Fe<sub>2</sub>CoPt<sub>3</sub> (space group #65) by SevenNet-0 (machine-learned potential) → bulk modulus 229 GPa
WRh<sub>2</sub>Cu (space group #139) by r²SCAN → formation energy -0.16 eV/atom
Ti<sub>2</sub>FeIn (space group #123) by r²SCAN → lattice constant a 2.906 Å, lattice constant c 7.553 Å, density 6.934 g/cm³, mean distance to the nearest neighbour 2.635 Å, shortest distance between two atoms 2.545 Å
Hf<sub>4</sub>GaGeC<sub>2</sub> (space group #187), (11-20) surface plane, film thickness 4.9 Å by HSE → density of states within about 0.2 eV of the Fermi level 0.535 states/eV per atom
TlSe-type InGaSe2 (space group I4/mcm), Sn substituting for Ga, 1 in 8 by r²SCAN → substitution energy 1.29 eV
Ru<sub>3</sub>NiAl<sub>4</sub> (space group #47) by PBEsol+DMFT → largest lasting moment of a d shell in the paramagnet 0.100 μB, largest instantaneous moment of a d shell 1.366 μB
Pd5AgAu2 (space group Cmmm) by OFR2 → density of states within about 0.4 eV of the Fermi level 1.157 states/eV per atom
SrCd<sub>6</sub>Zn<sub>4</sub> (space group #187) by GGA-PBEsol → density of states within about 0.4 eV of the Fermi level 0.285 states/eV per atom
Al<sub>2</sub>PBi (space group #122), Ge<sub>P</sub>, sublattice concentration 1/8 by r²SCAN → substitution energy 1.84 eV
Ge<sub>9</sub>C (space group #8), (010) surface plane, film thickness 3.9 Å by r²SCAN → mean distance to the nearest neighbour 2.213 Å, distance between the film's outermost nuclei 2.934 Å, shortest distance between two atoms 1.879 Å
Ti<sub>2</sub>Ag (space group #139), Ir<sub>Ti</sub>, sublattice concentration 1/18 by GGA-PBEsol → lattice constant a 2.806 Å, lattice constant c 12.44 Å, mean distance from the doped site to its 12 nearest neighbours 2.812 Å, change in volume per atom -1.554 %
ordered Ca<sub>2</sub>Au<sub>3</sub>InAl<sub>0.5</sub>Ga<sub>3.5</sub> (space group #121) by PET-OMat-S (machine-learned potential) → transverse speed of sound in a polycrystal 1.447 km/s, elastic Debye temperature 175.1 K
Ag<sub>3</sub>AuSe<sub>2</sub> (space group #155) by mTASK → calculated widest gap near the Fermi level 0.544 eV, calculated gap between filled and empty levels 0.544 eV; vs lab value: Ag3AuSe2 (I4132): band gap = 0.9 eV (powder, diffuse reflectance)
Sc<sub>3</sub>IrO (space group #167), (10-10) surface plane, film thickness 3.5 Å by r²SCAN → surface energy 1.31 J/m2
ordered Hf<sub>0.8</sub>Ti<sub>0.2</sub>N (space group #87), (110) surface plane, film thickness 10.0 Å by MS-B86bl → work function 2.44 eV
Cu<sub>3</sub>GeO<sub>4</sub>, (010)-oriented film, ~11 Å thick, indexed on the ordered crystal's axes, outermost O replaced by S by GGA-PBEsol → mean distance to the nearest neighbour 1.904 Å, height between the outermost atoms 10.58 Å, distance from a replaced site to the nearest atom of the rest of the film 2.151 Å